DFT results

We ran r2SCAN on CaAl₂SnO₆ (R32) and found that its volume is 10.0 Å³/atom. When SrPbHfTiO₆ (Pm) (at 6 GPa) is calculated with PBEsol, the volume is 12.6 Å³/atom. We ran PET-OMAD-S (machine-learned potential) on Cd₄S₃Se (C2/m) (ε_biax = -1% in the (001) plane) and found that its volume is 20.1 Å³/atom. We ran PBEsol on InAlN2 (P3m1) (at 3 GPa) and found that its volume is 12.7 Å³/atom. When WPdSi (I4mm) is calculated with PBE, the volume is 14.5 Å³/atom. We ran PET-MAD-S 1.6 (machine-learned potential) on In2AlBN4 (Cm) and found that its volume is 11.5 Å³/atom. We ran LDA on CdMnZnSe₃ (Imm2) (remark: not the ground state) and found that its volume is 24.6 Å³/atom. We ran PET-OMAD-S (machine-learned potential) on CdZn₄S₅ (R3m) and found that its volume is 20.3 Å³/atom. When LaAg (Pm3̄m) is calculated with r2SCAN, the volume is 27.8 Å³/atom. As measured, it has a volume of 26.58 Å³/atom (diffraction). When InGaSe₂ (P6̄m2) is calculated with PBE+D3(BJ), the volume is 26.8 Å³/atom. When SrHfO₃ (P4/mbm) is calculated with PET-MAD-S 1.6+D3(BJ) (machine-learned potential), the volume is 13.6 Å³/atom. When Mg10TlIn (C2) (-1.2% biaxial strain in the (001) plane) is calculated with r2SCAN, the volume is 22.2 Å³/atom. We ran MACE-MPA-0 (machine-learned potential) on β-Ag₂Te (P2₁/c) and found that its volume is 23.5 Å³/atom. Experimentally, it has a volume of 22.58 Å³/atom (295 K, diffraction). We ran PBE on HfSiC₂ (R3m) (uniaxial [11̄00] strain of +1.5%) and found that its volume is 13.4 Å³/atom. We ran PBEsol on YGaAl₂N₄ (Pm) and found that its volume is 12.4 Å³/atom. We ran PET-OMat-S (machine-learned potential) on KAsO₃ (Fd3̄m) and found that its volume is 12.7 Å³/atom. In experiments on KAsO3 (P21/c), the volume is 17.18 Å³/atom (100 K, diffraction).